First-principles data

As measured, Ni2B (I4/mcm) has a = 4.99, c = 4.244 Å (CuAl2 type). tetragonal Ni2B (I4/mcm) was studied in PBE+D3, where its unit-cell edge length a equals 4.929 Å and its lattice constant c equals 4.213 Å. Experiment gives SrTe (Fm-3m) a = 6.66 Å (cF8). NaCl-type SrTe was studied in revPBE, where its unit-cell edge length a equals 6.791 Å. Measurements on PtTe (R-3m) find a = 3.963, c = 19.98 Å (diffraction). Within r2SCAN, rhombohedral PtTe (R-3m) is found to have a unit-cell edge length a of 3.979 Å and a lattice constant c of 20.671 Å. In the lab, KY(TeO3)2 (Pnma) shows a = 13.563, b = 5.991, c = 8.56 Å (298 K, diffraction, on the paper's own axes). orthorhombic KY(TeO3)2 (Pnma) was studied in vdW-DF-cx, where its unit-cell edge length a equals 13.397 Å, its unit-cell parameter b equals 6.050 Å and its lattice constant c equals 8.415 Å. Measurements on TlSe (I4/mcm) find a = 8.036, c = 7.014 Å (TlSe type (tI16)). Within PBE+D3, tetragonal TlSe (I4/mcm) is found to have a unit-cell edge length a of 8.007 Å and a lattice constant c of 7.037 Å. KEuGeS4 (P21) was studied in r²SCAN0, where its unit-cell edge length a equals 6.584 Å, its unit-cell parameter b equals 6.717 Å, its lattice constant c equals 8.615 Å and its β angle equals 107.17 degrees. As measured, ZrB12 (Fm-3m) has a = 7.408 Å. cubic ZrB12 (Fm-3m) was studied in vdW-DF3-opt2, where its unit-cell edge length a equals 7.384 Å. In experiments on YbP (Fm-3m), a = 5.551 Å (diffraction). Within r²SCAN+D3, YbP (Fm-3m) is found to have a unit-cell edge length a of 5.570 Å. Measurements on Nd2CuO4 (I4/mmm) find a = 3.944 Å (tetragonal). T′-Nd2CuO4 was studied in r2SCAN, where its unit-cell edge length a equals 3.949 Å and its lattice constant c equals 12.269 Å. As measured, LiNiPO4 (Pnma) has a = 10.02 Å (olivine, orthorhombic Pnma, Pnma setting, on the paper's own axes). orthorhombic LiNiPO4 (Pnma) was studied in B3LYP, where its unit-cell edge length a equals 10.140 Å, its unit-cell parameter b equals 5.911 Å and its lattice constant c equals 4.711 Å. When MgB2 (P6/mmm) is measured, a = 3.083, c = 3.521 Å (AlB2 type). AlB2-type MgB2 was studied in BEEF-vdW, where its unit-cell edge length a equals 3.079 Å and its lattice constant c equals 3.525 Å. In the lab, GaSb (F-43m) shows a = 6.12 Å (zincblende, 293 K). zinc-blende GaSb (F-43m) was studied in optB86b-vdW, where its unit-cell edge length a equals 6.164 Å. As measured, LiNO3 (R-3c) has a = 4.692, c = 15.206 Å (calcite type (NaNO3 structure), hexagonal cell, 293 K). rhombohedral LiNO3 (R-3c) was studied in optB88-vdW, where its unit-cell edge length a equals 4.698 Å and its lattice constant c equals 14.970 Å. As measured, LaRu4Sb12 (Im-3) has a = 9.278 Å (filled skutterudite, high-pressure synthesis). filled skutterudite LaRu4Sb12 was studied in r²SCAN+D4, where its unit-cell edge length a equals 9.304 Å. Measurements on Ni2Mo3O8 (P63mc) find a = 5.757, c = 9.88 Å (300 K, powder diffraction). hexagonal Ni2Mo3O8 (P6_3mc) was studied in revTPSS, where its unit-cell edge length a equals 5.728 Å and its lattice constant c equals 9.948 Å. When LuCo3B2 (P6/mmm) is measured, a = 4.959, c = 3.035 Å (298 K). Within r²SCAN+D3, hexagonal LuCo3B2 (P6/mmm) is found to have a unit-cell edge length a of 4.949 Å and a lattice constant c of 2.922 Å. As measured, BeH2 (Ibam) has a = 4.16, b = 9.082, c = 7.707 Å (diffraction, on the paper's own axes). Within PBE+D3, alpha-BeH2 (Ibam) is found to have a unit-cell edge length a of 3.956 Å, a unit-cell parameter b of 8.725 Å and a lattice constant c of 7.484 Å. When ScNi (Pm-3m) is measured, a = 3.171 Å (polycrystal, X-ray diffraction). cubic ScNi (Pm-3m) was studied in LAK, where its unit-cell edge length a equals 3.190 Å. As measured, CdS (F-43m) has a = 5.82 Å (zincblende, 300 K). zinc-blende CdS (F-43m) was studied in r²SCAN0, where its unit-cell edge length a equals 5.859 Å. In the lab, HoAu2 (I4/mmm) shows a = 3.677, c = 8.942 Å (diffraction). HoAu2 (I4/mmm) was studied in B3LYP, where its unit-cell edge length a equals 3.784 Å and its lattice constant c equals 9.089 Å. When Cu3SbSe4 (I-42m) is measured, a = 5.654 Å. tetragonal Cu3SbSe4 (I-42m) was studied in r²SCAN0, where its unit-cell edge length a equals 5.653 Å and its lattice constant c equals 11.281 Å. As measured, CdF2 (Fm-3m) has a = 5.388 Å (cubic). cubic CdF2 was studied in MS2, where its unit-cell edge length a equals 5.392 Å. Experiment gives KV2O4(IO3)3 (Ima2) a = 14.136, b = 10.201, c = 8.064 Å (293 K, diffraction, on the paper's own axes). orthorhombic KV2O4(IO3)3 (Ima2) was studied in LAK, where its unit-cell edge length a equals 13.875 Å, its unit-cell parameter b equals 10.367 Å and its lattice constant c equals 8.235 Å. In experiments on Ba5In4Te4S7 (Imm2), a = 4.376, b = 39.11, c = 7.345 Å (293 K, diffraction, on the paper's own axes). Within r²SCANh, orthorhombic Ba5In4Te4S7 (Imm2) is found to have a unit-cell edge length a of 4.404 Å, a unit-cell parameter b of 39.444 Å and a lattice constant c of 7.423 Å. Within MS2, Li2Mo2O5(SeO3)2 (Pmn21) is found to have a unit-cell edge length a of 8.288 Å, a unit-cell parameter b of 16.708 Å and a lattice constant c of 19.289 Å. Experimentally, MnF2 (P42/mnm) has a = 4.874 Å (tetragonal rutile type, quoted from earlier diffraction work). Within rev-vdW-DF2, rutile MnF2 is found to have a unit-cell edge length a of 4.888 Å and a lattice constant c of 3.307 Å. In the lab, Pt2Ge (P-62m) shows a = 6.67, c = 3.52 Å (C22). Fe2P-type Pt2Ge (P-62m) was studied in B3LYP, where its unit-cell edge length a equals 6.821 Å and its lattice constant c equals 3.644 Å. In the lab, Ni2HfGa (Fm-3m) shows a = 6.045 Å (diffraction). Within rVV10, Heusler Ni2HfGa is found to have a unit-cell edge length a of 6.114 Å. Experiment gives Ba2Cu3O4Cl2 (I4/mmm) a = 5.517, c = 13.808 Å (diffraction). Within PBE, Ba2Cu3O4Cl2 (I4/mmm) is found to have a unit-cell edge length a of 5.542 Å and a lattice constant c of 14.446 Å. In experiments on SrCu2O2 (I41/amd), a = 5.48 Å (single crystal, X-ray diffraction). Within AM05, tetragonal SrCu2O2 (I4_1/amd) is found to have a unit-cell edge length a of 5.451 Å and a lattice constant c of 9.748 Å. In experiments on Cr5Si3 (I4/mcm), a = 9.17, c = 4.636 Å (tetragonal, X-ray diffraction). Within r²SCANh, Cr5Si3 (I4/mcm) is found to have a unit-cell edge length a of 9.362 Å and a lattice constant c of 4.698 Å. As measured, LiPd2Ge (Fm-3m) has a = 6.008 Å (Heusler L21, 300 K, powder XRD). Heusler LiPd2Ge was studied in revPBE+D3, where its unit-cell edge length a equals 5.935 Å.